[RPBE] beta-tin(IV) nitride (0001), 8.6 Å film: ionization energy = 5.38 eV; vs measured: Sn3N4 (Fd-3m): ionisation energy 5.9 eV (film)
[PBE+D3(BJ)] ScSbSe2Te (space group R3m), sheet, 1 layer (remark: doubtful): ionization energy = 5.98 eV